GaInSe2 in Pm, No. 6; r²SCAN+rVV10; density: 5.29 g/cm³; energy above competing phases: 14 meV/atom; cohesive energy: 3.42 eV/atom
TiCu2H in P4/nmm; r2SCAN; calculated band gap: 0.0 eV
MnI2 in Pna21; r²SCAN+U+rVV10; net magnetic moment: 0.0 μB per atom
F8Mn3O2Rb3 in Amm2, No. 38; r²SCAN+U (remark: the magnetic order is undecided); largest atomic moment: 3.23 μB; magnetisation: 0.20 T; lead of parallel spins over the best other order: -84 meV per magnetic atom
Rb3Mo2Br9 in R3m; r²SCAN+U+rVV10; volume: 32 Å³ per atom [measured: Rb3Mo2Br9 (P63/mmc): volume 31.38 Å³/atom (diffraction)]
cadmium silicon phosphide in I-42d, No. 122; HSE06; volume: 21 Å³ per atom
CrAs in P63/mmc; r2SCAN; density: 6.31 g/cm³; energy above competing phases: -121 meV/atom; cohesive energy: 3.58 eV/atom; states at Fermi level: 0.32 per eV per atom [measured: CrAs (B31 (MnP type), Pnma): density 6.81 g/cm³]
K2SbTe4Tl in I-42m, No. 121; r²SCAN+rVV10; volume: 36 Å³ per atom